Simulation summary

With PET-MAD-S 1.6+D3(BJ) (machine-learned potential), we obtain for Br3 F1 H2 Sc2 (space group P3m1) a bulk modulus K of 43 GPa. With AM05, we obtain for La1 Pb3 Pt1 (space group I4mm) a V/N of 27.9 Å³ per atom. Calculations on Ag1 Al4 La1 Mg1 (space group P4/mmm) with HSE12s yield a V/N of 21.4 Å³ per atom. With PET-OMat-S (machine-learned potential), we obtain for Hf2InC (hafnium indium carbide) (space group R-3m) (remark: without LO-TO splitting) a highest optical phonon frequency at Γ of 597 cm^-1. Calculations on PbCdSe2 (space group Pmc21) with OFR2 yield a reciprocal of the direction-averaged inverse hole effective mass of 0.590 m0. Calculations on Ni1 Rh5 (space group P4/mmm) (under uniaxial strain of +2% in the [001] direction) with HSE06 hybrid DFT (remark: without LO-TO splitting) yield a highest optical phonon frequency at Γ of 262 cm^-1. With DFT (PBEsol), we obtain for Be1 Mg3 Te4 (space group P-43m) a highest Gamma-point phonon wavenumber of the calculated cell of 407.8 cm^-1. With HSE06 hybrid DFT, we obtain for F3 N1 O4 Sn3 (space group R3) (at 2.5 GPa) (remark: doubtful: two programs disagree under PBEsol) a theoretical minimum vertical band gap of 2.756 eV. With DFT (PBEsol), we obtain for Bi1 Sb1 Te3 (space group P21/m) (remark: without LO-TO splitting) a highest optical phonon frequency at Γ of 163 cm^-1. As measured, Bi1 Sb1 Te3 (alloy, R-3m) has a highest zone-centre phonon of 155.5 cm⁻¹ (Raman). With r2SCAN meta-GGA, we obtain for Hf1 Mo1 N3 Nb1 (space group P312) a lattice constant a of 5.103 Å, a length of lattice vector c of 5.791 Å, a mass density of 10.41 g/cm^3 and an average nearest-neighbor distance ⟨d_NN⟩ of 2.230 Å. With r2SCAN+D3(BJ), we obtain for Hf1 S1 Se3 Sn1 (space group Cm) a lowest zone-center optical phonon frequency (negative if imaginary) of 20.11 cm^-1. With SOGGA, we obtain for Ag1 K3 Te1 (space group P63/m) a V/N of 38.3 Å³ per atom. With DFT (PBEsol), we obtain for Cs2 S3 Te1 Y2 (space group P3m1) (-3% equibiaxial strain in (0001)) an elastic strain energy of 14.59 meV per atom and a mean in-plane normal stress in the tension-positive convention of -2.702 GPa. Calculations on Ag1 Cd2 Sc1 (space group Fm-3m) (-0.8% equibiaxial strain in (111)) with TM yield a theoretical energy band gap of 0.00 eV. With DFT-LDA, we obtain for B1 Cu1 Ti1 (space group Cmcm) a V/N of 10.3 Å³ per atom. Calculations on hexagonal magnesium boron nitride (+1% equibiaxial strain in (11-20)) with vdW-DF2 yield an elastic strain energy of 1.456 meV per atom and a mean in-plane normal stress in the tension-positive convention of 1.904 GPa. Calculations on Au2 Mg1 Ta1 (space group I4/mmm) with rev-vdW-DF2 yield an electronic density of states near the Fermi level (within about 0.2 eV) of 0.561 states/eV per atom and a mean magnitude of the group velocity on the Fermi surface of 4.826 10⁵ m/s. Calculations on SrMgZnGa2 (space group I-4m2) (at 2 GPa) with r2SCAN meta-GGA yield a lattice constant a of 4.344 Å, a length of lattice vector c of 11.19 Å, a mass density of 4.982 g/cm^3, an average nearest-neighbor distance ⟨d_NN⟩ of 2.732 Å, a shortest center-to-vertex distance in the Sr coordination polyhedron of 3.317 Å and a first-shell Sr bond distance (max.) of 3.541 Å. Calculations on ordered CGe0.5Si3.5 (space group Imm2) with DFT-LDA yield a theoretical energy band gap of 0.00 eV. With r2SCAN meta-GGA, we obtain for Cd1 Cu2 S2 Te2 Ti1 (space group Fmm2) (at 2 GPa) (remark: without LO-TO splitting) a highest optical phonon frequency at Γ of 405 cm^-1. Calculations on YAgS2 (space group Pmm2) with DFT-LDA yield an electronic density of states near the Fermi level (within about 0.2 eV) of 0.191 states/eV per atom and a mean magnitude of the group velocity on the Fermi surface of 3.159 10⁵ m/s. With MACE-MPA-0 (machine-learned potential), we obtain for Ti2Co3NiAl6 (space group I4mm) an enthalpy of formation of -0.55 eV atom⁻¹. With HSE06 hybrid DFT, we obtain for Ag2 In1 La3 (space group P4/mmm) (remark: doubtful: it includes the strain energy of another functional's geometry) an enthalpy of formation of -0.38 eV atom⁻¹. With MS0, we obtain for Ca1 Se3 Sn2 (space group P-3m1) a V/N of 27.4 Å³ per atom.